We ran DFT (LDA) on Pb2Hg3SSe4 [R3m] (remark: doubtful: the cells may differ in a second way, such as a distortion that only some of them made, so their differences needn't come from the stated change) and found that its calculated lowest direct band-gap energy E_dir is 0.615 eV. We ran DFT (r2SCAN) on IrCo5Ag2 [Amm2] (+1% uniaxial strain along [001]) and found that its net magnetization is 1.4 μB per atom. When zinc-blende ZnTe is calculated with Stillinger-Weber (force field), the bulk elastic modulus is 51 GPa. Experimentally, it has a bulk modulus of 50.9 GPa. We ran r2SCAN+D3(BJ) on C5H5ClIAs [P21/m] (at 3 GPa) (remark: doubtful) and found that its hole effective mass (harmonic mean over directions) is 2.295 m_e. When ScVTa2O8 [P2] (+3% biaxial strain in the (001) plane) is calculated with SCAN+rVV10, the calculated bandgap energy is 1.0 eV. When Nb2MoReSe8 [P3m1] (on the lattice of Nb2MoReS8) is calculated with rVV10, the net magnetization is 0.0 μB per atom. When sulphur [I4/mmm] (at 2 GPa) is calculated with r2SCAN+D3(BJ) (remark: without LO-TO splitting), the highest optical phonon frequency at Γ is 756 cm⁻¹. As measured, S (Fddd) at ambient pressure has a highest zone-centre phonon of 477 cm⁻¹ (the highest of the modes with A_g symmetry, below 20 K, by vibrational spectroscopy). We ran hybrid DFT (HSE06) on Li2InNiF8 [Cmmm] (at 9 GPa) and found that its lattice parameter a is 6.291 Å, its b lattice parameter is 6.263 Å, its lattice constant c is 6.168 Å, its mass density is 4.638 g cm⁻³, its mean nearest-neighbour (NN) spacing is 1.864 Å and its shortest bond length from Ni to its first coordination sphere is 1.760 Å. When SnTaVS6 [P-31m] is calculated with TM (remark: not the ground state; doubtful: it includes the strain energy of another functional's geometry), the enthalpy of formation is -0.8 eV/atom. We ran DFT (r2SCAN) on BaSc2Te4O12 [P-1] (-3.6% uniaxial strain along [100], other dimensions held) and found that its calculated bandgap energy is 3.8 eV. When Ag3AuCd2Ge2S4Se4 [C2] is calculated with hybrid DFT (HSE06), the mass density is 5.527 g cm⁻³, the mean nearest-neighbour (NN) spacing is 2.385 Å, the lattice parameter a is 8.217 Å, the b lattice parameter is 12.10 Å, the lattice constant c is 8.070 Å and the angle between the a and c axes of the conventional cell is 91.27 degrees. We ran DFT-PBEsol on TaWV2C4 [C2/m] and found that its lattice parameter a is 9.938 Å, its b lattice parameter is 3.019 Å, its lattice constant c is 5.257 Å, its mass density is 11.00 g cm⁻³, its mean nearest-neighbour (NN) spacing is 2.089 Å and its angle between the a and c axes of the conventional cell is 99.96 degrees. When TiIr2Ga [I4/mmm] (-1% uniaxial strain along [001]) is calculated with HSE12s, the calculated bandgap energy is 0.0 eV. When ZrO2 [Pca21] (-1.5% biaxial strain in the (010) plane) is calculated with DFT (r2SCAN), the hole effective mass (harmonic mean over directions) is 1.869 m_e, the elastic strain energy is 6.780 meV/atom and the mean in-plane stress σ∥ (positive = tensile) is -6.096 GPa. We ran LDA+U on tetragonal lead titanium oxide [P4mm] (+0.75% shear strain between [110] and [001]) and found that its calculated lowest direct band-gap energy E_dir is 2.858 eV. When elemental silver [R-3m] is calculated with hybrid DFT (HSE06), the calculated bandgap energy is 0.0 eV. Experimentally, Ag (phase not stated) has a band gap of 0 eV (a metal, no gap).